Simulation summary

* Ba2 O5 Sc2 in Cm, N at the O position (4-fold site), substituted fraction x = 1/20: GW (G0W0@r2SCAN) theoretical largest gap near EF 2.291 eV, theoretical occupied-unoccupied gap 2.291 eV
* CaLu2O4 in Fd-3m, neutral O vacancy, 28-atom cell: HSE06 theoretical largest gap near EF 3.182 eV, theoretical occupied-unoccupied gap 2.150 eV
* Ge1 N2 Sr1 in P21/c, neutral Ge vacancy, 32-atom host supercell: HSE06 theoretical largest gap near EF 1.393 eV, theoretical occupied-unoccupied gap 1.393 eV, M_tot per cell 4 μB, maximum spin magnetic moment on a single atom 0.764 μB
* BrCl in Cmcm, neutral H interstitial, 32-atom cell: r2SCANh theoretical largest gap near EF 1.184 eV, theoretical occupied-unoccupied gap 0.739 eV, M_tot per cell 1 μB, maximum spin magnetic moment on a single atom 0.240 μB
* Ba2 Nb1 O6 Tl1 in R-3: HSE06 theoretical largest gap near EF 3.622 eV, theoretical occupied-unoccupied gap 3.622 eV
* Li1 Na1 S1 in P4/nmm: MGGAC theoretical largest gap near EF 4.664 eV, theoretical occupied-unoccupied gap 4.664 eV
* SnSi4 in I-4m2, Ge substituting for Si (site 5 of 5), 1 in 40: GW (G0W0@HSE06) theoretical largest gap near EF 0.584 eV, theoretical occupied-unoccupied gap 0.584 eV
* ordered Mg0.75Cd0.125Zn0.125S in P4/mmm, neutral Cd on the Mg site (site 1 of 3), 32-atom host supercell: RS-DDH theoretical largest gap near EF 1.472 eV, theoretical occupied-unoccupied gap 1.472 eV
* Bi10 Ge3 Se2 Te21 in Cm, mid pair: GW (G0W0@PBEsol) theoretical largest gap near EF 0.726 eV, theoretical occupied-unoccupied gap 0.726 eV
* Ac1 H1 O1 in R-3m, neutral interstitial Ac, 24-atom host supercell: mTASK theoretical largest gap near EF 2.915 eV, theoretical occupied-unoccupied gap 0.000 eV
* Ge2 In2 O7 in I41/amd, Bi at the In position, substituted fraction x = 1/8: DSH theoretical largest gap near EF 3.619 eV, theoretical occupied-unoccupied gap 3.619 eV [measured: undoped Ge2 In2 O7 (C2/m): band gap 4.43 eV]
* K2NiF4-type Ca2SiO4, Cu at the Ca position, substituted fraction x = 1/10: B3PW91 theoretical largest gap near EF 3.603 eV, theoretical occupied-unoccupied gap 2.439 eV, M_tot per cell 1 μB, maximum spin magnetic moment on a single atom 0.658 μB
* Bi2 O1 S2 in Ibam: r2SCAN theoretical largest gap near EF 1.705 eV, theoretical occupied-unoccupied gap 1.705 eV [measured: Bi2 O1 S2 (tetragonal layered, CeOBiS2 type, P4/nmm): band gap 0.99 eV (powder, diffuse reflectance)]
* InGa4AlP6 in C2, Cd substituting for In, 1 in 4: LDA theoretical largest gap near EF 1.276 eV, theoretical occupied-unoccupied gap 0.000 eV
* ordered Ba0.5Sr0.5Te in P4/mmm: PBEsol theoretical largest gap near EF 1.481 eV, theoretical occupied-unoccupied gap 1.481 eV
* I3 K2 Rb1 in Immm: revM11 theoretical largest gap near EF 8.900 eV, theoretical occupied-unoccupied gap 8.900 eV